Formula & Symmetry & Case & Theory & Remark & Result & experimental value \\
\hline
wurtzite cadmium telluride & P6$_3$mc, hexagonal & (10$\bar{1}$0) slab, d$_{slab}$ = 8.1 Å & PBE & - & ionization potential 5.33 eV & CdTe (F-43m): ionisation energy = 5.9 eV (sum of gap and electron affinity) \\
B$_2$PSb & P3m1, trigonal & (11$\bar{2}$0) slab, d$_{slab}$ = 8.7 Å & revPBE & - & calculated bandgap 0.45 eV & - \\
Au$_3$AgIn & P3m1, trigonal & - & PBE & - & cell volume per atom 21.0 A^3/atom & - \\
hafnium titanate & C2/m, monoclinic & (1 0 0) slab, d$_{slab}$ = 10.3 Å & PBE & - & ionization potential 6.04 eV & - \\
MnFe$_2$Co$_2$ & Immm, orthorhombic & - & MEAM (force field) & - & G$_{VRH}$ 53.33 GPa; aggregate Young's modulus Y (VRH) 145.9 GPa; Poisson's ratio (Voigt–Reuss–Hill average) 0.368; speed of sound (longitudinal, polycrystalline) 5.590 km/s; transverse elastic wave velocity in the polycrystal 2.556 km/s; Debye temperature from elastic wave velocities 379.2 K & - \\
GeCrTe3 & R-3 & - & r2SCAN+D3(BJ) & - & lattice parameter along the a axis 6.863 angstrom; c-axis length 20.67 angstrom; mass per unit volume 5.995 g cm⁻³; mean nearest-neighbor separation 2.583 angstrom; avg. interlayer spacing 6.891 angstrom & a = 6.827, c = 20.562 Å (trigonal, 293 K), density = 6.091 g/cm³ (trigonal, 293 K, calculated from X-ray cell) \\
CdHgCa$_2$S$_4$ & P3m1, trigonal & phosphorus incorporated on the sulfur sublattice (P$_{S}$) (next to 1 Ca and 3 Cd), 1 in every 16 substituted & PBE & - & cell spin magnetic moment 1 μB; maximum local spin moment 0.430 μB & - \\
Mg$_2$GeSiN$_4$ & Pc, monoclinic & - & PET-MAD-S 1.6 (machine-learned potential) & - & B$_0$ 167 GPa & - \\
Al$_2$PAs & R3m, rhombohedral & (11$\bar{2}$0) slab, d$_{slab}$ = 17.7 Å & PBEsol & - & surface energy γ 0.89 J m⁻² & - \\
TaW$_2$MoS$_8$ & P$\bar{6}$m2, hexagonal & tellurium incorporated on the sulfur sublattice (Te$_{S}$) (site 4 of 4), 1 in every 24 substituted & PBEsol & doubtful: it includes the strain energy of another functional's geometry & energy of substitution 1.50 eV & - \\
MgTe & - & (110) film, about 12 Å thick, with S for the outermost Te & HSE06@PBE & - & calculated E$_g$ (direct) 1.415 eV & - \\
orthorhombic silver aluminate & - & - & LAK & - & calculated E$_g$ (direct) 1.696 eV & - \\
ZrCoNiSi$_2$ & I$\bar{4}$m2, tetragonal & scandium incorporated on the zirconium sublattice (Sc$_{Zr}$), 1 in every 5 substituted & r²SCAN & - & near-Fermi-level density of states (DOS, window half-width ≈ 0.4 eV) 0.431 states/eV per atom; near-E$_F$ spin polarization 7.97 %; maximum local spin moment 0.894 μB & - \\
WTiSi$_2$ & Imm2, orthorhombic & neutral titanium vacancy defect (Vac$_{Ti}$), 32-atom supercell, referenced to the pure elements & PBEsol & doubtful: it includes the strain energy of another functional's geometry & defect formation enthalpy ΔH$_f$ 2.83 eV & - \\
AgIn & P3m1 & (11-20) surface, 9.4 Å film & rSCAN & doubtful: it includes the strain energy of another functional's geometry & surface energy γ 0.45 J m⁻² & - \\
Ga$_2$Al$_2$AsSb$_3$ & Pm, monoclinic & neutral antimony vacancy defect (Vac$_{Sb}$) (site 3 of 3), 32-atom supercell, referenced to the pure elements & r²SCAN & - & defect formation enthalpy ΔH$_f$ 2.93 eV & - \\
MoWSe$_3$Te & - & atomically thin sheet & MACE-MPA-0 (machine-learned potential) & - & ΔE$_{mix}$ vs. isostructural 2D W$_2$Se$_3$Te and 2D Mo$_2$Se$_3$Te 2.954 meV per atom & - \\
Mg$_4$PbP$_2$As$_2$ & P4/mmm, tetragonal & neutral fluorine interstitial (F$_{i}$), supercell of 36 atoms & r²SCAN & doubtful & near-Fermi-level density of states (DOS, window half-width ≈ 0.4 eV) 0.490 states/eV per atom & - \\
Ga$_2$PSb & P3m1, trigonal & (11$\bar{2}$0) slab, d$_{slab}$ = 4.1 Å & PBE & - & ionization potential 5.16 eV & - \\
HfZr$_2$CN$_2$ & Imm2, orthorhombic & (0 1 0) slab, d$_{slab}$ = 4.6 Å & PBEsol & - & workfunction 2.51 eV & - \\
pyrite-type platinum diphosphide & Pa$\bar{3}$, cubic & - & PBEsol & - & lattice parameter along the a axis 5.693 angstrom; mass per unit volume 9.253 g cm⁻³; mean nearest-neighbor separation 2.254 angstrom; smallest interatomic separation 2.187 angstrom & a = 5.696 Å, density = 9.25 g/cm³ (pyrite) \\
IrSn$_4$ & Ccce, orthorhombic & (0 0 1) slab, d$_{slab}$ = 6.3 Å & rev-vdW-DF2 & - & workfunction 4.26 eV & - \\
Pb$_4$SnTe$_5$ & C2/m, monoclinic & indium incorporated on the lead sublattice (In$_{Pb}$) (site 1 of 2), 1 in every 12 substituted & r²SCAN & - & calculated largest gap near E$_F$ 0.490 eV; calculated energy of the lowest unoccupied state relative to the highest occupied state 0.000 eV & Pb0.8Sn0.2Te (alloy, Fm-3m): band gap = 0.21 eV (300 K, p-type, near-surface region, from extrapolation of capacitance curve, electrolyte capacitance-voltage) \\
orthorhombic dicobalt silicide & - & (1 0 0) slab, d$_{slab}$ = 7.3 Å & PBE & - & total magnetic moment per atom 0.54 μB per atom & - \\
NaCl-type lutetium monoselenide & - & (1 1 0) slab, d$_{slab}$ = 4.0 Å & PBE+D3 & - & near-Fermi-level density of states (DOS, window half-width ≈ 0.2 eV) 1.307 states/eV per atom & - \\
germanium dioxide & P4$_3$2$_1$2, tetragonal & - & HSE06 & - & calculated bandgap 5.12 eV & GeO2 (rutile, P42/mnm): band gap = 4.68 eV \\
SnBiSbSe$_4$ & R3m, rhombohedral & atomically thin sheet, 2-layer-thick film & HSE06 & - & calculated bandgap 0.62 eV & - \\
TiAgZn$_3$P$_4$ & P$\bar{4}$3m, cubic & sulfur incorporated on the phosphorus sublattice (S$_{P}$), 1 in every 16 substituted & LDA & doubtful: it includes the strain energy of another functional's geometry & energy of substitution -1.78 eV & - \\
ScAlN$_2$ & P4/mmm, tetragonal & (1 1 0) slab, d$_{slab}$ = 4.3 Å & SCAN & - & ionization potential 3.70 eV & - \\
IrNi$_2$Au & Pmmm, orthorhombic & (1 1 0) slab, d$_{slab}$ = 8.7 Å & PBE & doubtful & total magnetic moment per atom 0.41 μB per atom & - \\
ReMoWO$_9$ & P3m1, trigonal & - & MACE-MPA-0 (machine-learned potential) & - & cell volume per atom 14.1 A^3/atom & - \\
Mg$_2$Zn$_2$SiGeS$_8$ & C2/m, monoclinic & antimony incorporated on the germanium sublattice (Sb$_{Ge}$), 1 in every 4 substituted & PBEsol & doubtful: the moment doesn't fit the electron count, so bands are partly filled on this k-mesh & cell spin magnetic moment 0.554 μB; maximum local spin moment 0.068 μB & - \\